Computed values

1. In₃Ga₂AlP₆ [No. 156], Al(In)⁰ defect (site 3 of 3), 36-atom cell: PBEsol mean outward relaxation of the nearest neighbours around the defect -0.135 Å, largest displacement magnitude among host-lattice atoms 0.151 Å
2. Co2PAs [Pmn21], (010) surface, 5.2 Å film: PBEsol vacuum work function 4.89 eV
3. GaAl₃P₂Sb₂ [No. 160], (112̄0) surface, 10.4 Å film: PBE ionization potential 4.96 eV
4. HfTiS₄ [No. 164], Ti(Hf)⁰ defect, 24-atom cell: PBE+D3(BJ) mean outward relaxation of the nearest neighbours around the defect -0.075 Å, largest displacement magnitude among host-lattice atoms 0.075 Å
5. matlockite-type BiOCl, freestanding sheet, 1 layer: PBE+D3(BJ) ionization potential 7.45 eV
6. aurostibite (AuSb₂), Cu(Au) defect, 1 in 8: r2SCAN a 6.693 Å, average distance from the dopant site to its 6 nearest neighbors 2.688 Å, change in average atomic volume -1.615 %
7. Ba₄Ru₂TaNbO₁₂ [No. 139]: PBEsol density ρ 7.720 g/cm3, mean NN distance 2.146 Å, a 5.718 Å, c-axis length 16.02 Å, mean nearest-neighbour (NN) distance of niobium for a coordination number of 6 2.003 Å, mean nearest-neighbour (NN) distance of tantalum for a coordination number of 6 1.998 Å
8. wurtzite InSb, (112̄0) surface, 9.2 Å film: LDA (remark: doubtful: it includes the strain energy of another functional's geometry) E_surf 0.45 J m⁻²
9. ScGa3Al2N6 [Cm], C substituting for N (next to 2 Ga and 2 Sc), 8.33% C: LDA calculated maximum bandgap in the neighbourhood of the Fermi energy 2.005 eV, calculated energy separation between the highest filled and lowest empty states 0.218 eV
10. Na₃AsS₄ [No. 114]: PBE a 7.098 Å, c-axis length 7.210 Å, density ρ 2.489 g/cm3, mean NN distance 2.465 Å, shortest interatomic distance 2.204 Å [measured: a = 7.041, c = 7.142 Å (298 K, powder XRD)]
11. ilmenite NaBiO₃, (112̄0) surface, 5.6 Å film: HSE06 calculated minimum direct band gap 2.532 eV
12. TaWSSe₃ [No. 156], Sb(W) defect, 1 in 4: MACE-MPA-0 (machine-learned potential) (remark: doubtful: it includes the strain energy of another functional's geometry) substitution energy E_sub 3.29 eV
13. AgAlS2 [P3m1]: LDA calculated maximum bandgap in the neighbourhood of the Fermi energy 1.696 eV, calculated energy separation between the highest filled and lowest empty states 1.696 eV [measured: AgAlS2 (I-42d): band gap 3.13 eV (single crystal, room-temperature gap)]
14. WMo3S5Se3 [Pm], neutral Mo vacancy (next to 4 S and 2 Se), 24-atom cell, from the pure elements: PBEsol (remark: doubtful: it includes the strain energy of another functional's geometry) energy of formation 5.83 eV
15. HfZr₃C₂Si₂ [No. 6]: MACE-MPA-0 (machine-learned potential) heat of formation -0.40 eV atom⁻¹
16. In₂TeSe [No. 156], freestanding sheet, 2 layers: LDA E_vac − E_CBM 4.69 eV
17. Hf2Ti4C3N3 [P1], neutral H interstitial, 24-atom cell: PBEsol electronic density of states near the Fermi level (within about 0.4 eV) 0.300 states/eV per atom
18. rock-salt TaC [Fm-3m]: PBE electronic density of states near the Fermi level (within about 0.2 eV) 0.320 states/eV per atom, average Fermi velocity 9.473 10⁵ m/s
19. Cd₂SSe [No. 186], (101̄0) surface, 7.3 Å film: HSE06@PBE E_vac − E_CBM 4.40 eV
20. HfSn₃O₈ [No. 47], V(Sn)⁰ defect (site 3 of 3), 24-atom cell: PBE M_tot per cell 4 μ_B, maximum local spin moment 0.571 μ_B
21. wurtzite CdTe [P63mc], (11-20) surface, 13.8 Å film: LDA ionization potential 5.53 eV [measured: CdTe (F-43m): ionisation energy 5.78 eV]
22. BeGeAsP [No. 6], V(P)⁰ defect (next to 3 Be and 1 Ge), 32-atom cell: PBE mean outward relaxation of the nearest neighbours around the defect 0.259 Å, largest displacement magnitude among host-lattice atoms 0.514 Å
23. InTaS2Se2 [Pm], sheet, 1 layer: vdW-DF-cx (remark: doubtful) E_vac − E_CBM 5.50 eV
24. SrGeMoO₆ [No. 149], (112̄0) surface, 5.2 Å film: PBE ionization potential 7.46 eV
25. InAl₄Sb₅ [No. 8], Ti(Al) defect (site 3 of 4), 1 in 12: PBEsol (remark: doubtful) calculated maximum bandgap in the neighbourhood of the Fermi energy 0.206 eV
26. CdCl₂, V(Cd)⁰ defect in a sheet, 36-atom cell, Cd-rich: PBEsol energy of formation 5.88 eV
27. In₃Al₅N₈ [No. 6], V(N)⁰ defect (site 3 of 8), 32-atom cell: r2SCAN calculated maximum bandgap in the neighbourhood of the Fermi energy 1.288 eV, calculated energy separation between the highest filled and lowest empty states 0.000 eV
28. HfZrN₂ [No. 129], V(Zr)⁰ defect, 32-atom cell: PBE electronic density of states near the Fermi level (within about 0.4 eV) 0.257 states/eV per atom
29. Pt2GeSi [Pmc21], (010) surface, 11.9 Å film: r2SCAN calculated bandgap energy 0.00 eV
30. ScInO₃ [No. 148], (0001) surface, 4.8 Å film: PBEsol E_surf 1.29 J m⁻²
31. HgZnSSe [No. 160], V(Hg)⁰ defect, 28-atom cell, from the pure elements: revPBE+D3(BJ) (remark: doubtful: it includes the strain energy of another functional's geometry) energy of formation 2.37 eV
32. Ge₄SSe₂Te [No. 6], S(Se)⁰ defect (site 1 of 2), 32-atom cell: rSCAN calculated maximum bandgap in the neighbourhood of the Fermi energy 0.853 eV, calculated energy separation between the highest filled and lowest empty states 0.853 eV